Calculated properties

## CdHgSTe (space group Pmm2)
PET-OMAD-S (machine-learned potential) results
B0: 48 GPa

## MoSeTe (space group #164), -1.2% isotropic strain within the (0001) plane
r2SCAN meta-GGA results
calculated energy band gap: 0.48 eV

## hafnium niobium nitride (HfNb₅N₆) (space group #12)
r2SCAN meta-GGA results
smallest first-neighbour distance of nitrogen: 2.147 Å
longest N–X distance (X = first-shell neighbor): 2.376 Å

## tetragonal silicon disulfide, +0.8% isotropic strain within the (001) plane
WC results
average volume per atom: 21.8 Å^3/atom
experiment: unstrained SiS2 (I-42d): volume 21.34 Å³/atom (diffraction)

## SnPbZrNbO6 (space group Imm2), +3% uniaxial strain along [100]
r2SCAN meta-GGA results
calculated energy band gap: 0.00 eV

## ordered W₀.₅Mo₀.₅O₃ (space group #99)
WC results
heat of formation: -2.12 eV per atom

## Si2GeSn (space group P-4m2), -1% uniaxial strain along [001]
GFN1-xTB (tight binding) results
strain energy per atom: 0.398 meV/atom
uniaxial stress (+ tensile, − compressive): -0.540 GPa

## gold cobalt bismuth oxide (AuCo₂BiO₄) (space group #12)
PET-OMat-S (machine-learned potential) results
average volume per atom: 12.3 Å^3/atom